DFT (PBEsol) run on PbAl2Te4 [I422] finished: computed Eg^dir = 0.877 eV
DFT (PBEsol) run on spinel MgGa2O4, at 1.5 GPa finished: mean atomic volume = 10.4 A^3/atom
PET-OMAD-S (machine-learned potential) run on wurtzite MgS [P6_3mc] (remark: without LO-TO splitting) finished: highest-frequency Γ mode without LO–TO splitting = 335 cm^-1; vs experiment: MgS (Fm-3m): highest zone-centre phonon = 240 cm⁻¹ (infrared spectroscopy)
PET-OMat-S (machine-learned potential) run on PbSi2 [P3m1] finished: formation enthalpy = 0.27 eV/atom
rev-vdW-DF2 run on Pb4C3Ge [P63mc] finished: computed Eg = 0.00 eV
DFT (PBEsol) run on PbAl2O4 [Ama2] finished: CBM effective mass = 0.97 m0
Stillinger-Weber (force field) run on Cd3S2Se [P3m1] (remark: without LO-TO splitting) finished: highest-frequency Γ mode without LO–TO splitting = 372 cm^-1
PET-MAD-S 1.6 (machine-learned potential) run on Hf2NbCN2 [Immm] finished: bulk modulus K = 223 GPa
DFT (PBE) run on Mg6GaSn [P4/mmm] finished: mass density = 3.208 g/cm3, mean nearest-neighbour (NN) spacing = 3.084 angstrom, lattice parameter a = 4.429 angstrom, lattice parameter c = 8.819 angstrom, average distance from the Ga site to its 12 nearest neighbors = 3.089 angstrom
PBE+U run on PbFe2SnO6 [R3] finished: maximum site-projected spin moment = 4.143 μB
PBEsol0 run on In5GaAs6 [P-4m2], at 0.5 GPa finished: computed Eg^dir = 1.105 eV
DFT (PBE) run on Ti2Ni21B6 [Fm-3m] finished: formation enthalpy = -0.36 eV/atom